Computed values

In experiments on undoped RuGe (B20 cubic, P213), the band gap is 0.15 eV (ceramic, electrical resistivity). According to HSE06, a Cl-for-Ge substitution (Cl_Ge) in B20 RuGe (1 out of 16) (remark: doubtful: a hybrid seldom loses a moment, so this one has probably kept a false state from its start) has a calculated widest gap in the density of states around EF of 0.372 eV, a calculated energy gap between occupied and unoccupied states of 0.000 eV, a net spin magnetic moment per cell of 0.000 μB and a largest atomic spin magnetic moment of 0.000 μB.

According to HISS+SOC, a neutral P-on-Al antisite (next to 2 As and 2 P) in Al4PAs2Sb (space group Amm2) (32-atom cell) has a calculated widest gap in the density of states around EF of 0.841 eV and a calculated energy gap between occupied and unoccupied states of 0.841 eV.

At the r2SCAN level, a Co-for-Ni substitution (Co_Ni) in BaNiO₃ (barium nickelate) (space group P6₃mc, no. 186) (1 out of 6) (remark: doubtful) shows a calculated widest gap in the density of states around EF of 0.690 eV and a calculated energy gap between occupied and unoccupied states of 0.690 eV.

In the lab, undoped CdSiAs2 (chalcopyrite, I-42d) shows a band gap of 1.51 eV. At the HSE06 level, a Ga-for-Cd substitution (Ga_Cd) in chalcopyrite cadmium silicon arsenide (Ga doping level: 25%) shows a calculated widest gap in the density of states around EF of 0.506 eV and a calculated energy gap between occupied and unoccupied states of 0.000 eV.

According to TPSS, a Ga-for-Sn substitution (Ga_Sn) in a sheet of InSnTe (1 out of 8) has a calculated widest gap in the density of states around EF of 0.281 eV and a calculated energy gap between occupied and unoccupied states of 0.000 eV.

At the TPSSh level, Cs₄Ti₃S₁₄ (space group C2/c, no. 15) shows a calculated widest gap in the density of states around EF of 2.062 eV and a calculated energy gap between occupied and unoccupied states of 2.062 eV.

At the PBEsol level, a Sn-for-P substitution (Sn_P) (site 2 of 5) in Ga₅AlP₅Sb (space group Pmm2, no. 25) (Sn doping level: 10%) shows a calculated widest gap in the density of states around EF of 0.458 eV and a calculated energy gap between occupied and unoccupied states of 0.000 eV.

According to PBEsol, a Cd-for-Al substitution (Cd_Al) in CsAlSe₂ (space group Ama2, no. 40) (1 out of 8) has a calculated widest gap in the density of states around EF of 2.614 eV and a calculated energy gap between occupied and unoccupied states of 0.000 eV.